* Al3InN4 in Pm-3m: DFT-PBEsol formation enthalpy -0.76 eV per atom
* B2 YZn in Pm-3m, +1% biaxial strain in the (111) plane: DFT-PBEsol (remark: without LO-TO splitting) highest optical phonon frequency at Γ 148 cm⁻¹
* ZrSiO4 in R-3m: SevenNet-0+D3(BJ) (machine-learned potential) volume 22.8 Å³/atom [expt.: ZrSiO4 (I41/amd): volume = 10.94 Å³/atom (diffraction)]
* CsV3SbO9 in Pmn21: PBE+U largest local magnetic moment (spin contribution) 1.090 Bohr magnetons
* Cu2NF in P-4m2, (001) in-plane biaxial strain of +3%: DFT-PBEsol density of states within about 0.2 eV of the Fermi energy 0.360 states/eV per atom, Fermi-surface average of vF 3.364 10⁵ m/s
* Pb3HfNb2O9 in Cmmm: LAK density of states within about 0.4 eV of the Fermi energy 0.316 states/eV per atom
* GeSi2O6 in C222, at 12 gigapascals: DFT (LDA) volume 12.6 Å³/atom
* zinc-blende SiGe in F-43m: SevenNet-l3i5 (machine-learned potential) G_Hill 39.86 GPa, aggregate Young's modulus Y (VRH) 102.4 GPa, energy relative to the Imm2 phase 21.92 meV per atom, Hill-averaged Poisson ratio 0.284, empirically predicted hardness HV 6.019 GPa, longitudinal sound velocity vl (polycrystalline) 5.882 km s⁻¹
* HfSiC2 in P3m1, (0001) in-plane biaxial strain of +3%: DFT-PBE out-of-plane strain normal to (0001) -1.575 %
* Fe4GeSi3 in R3: DFT-PBE (remark: doubtful) spin polarization near EF -46.18 %
* BaPbTi2O6 in Pm: DFT-PBEsol hole effective mass (harmonic mean over directions) 0.604 m_e
* PdNiPb in P4/nmm: DFT-PBEsol volume 16.9 Å³/atom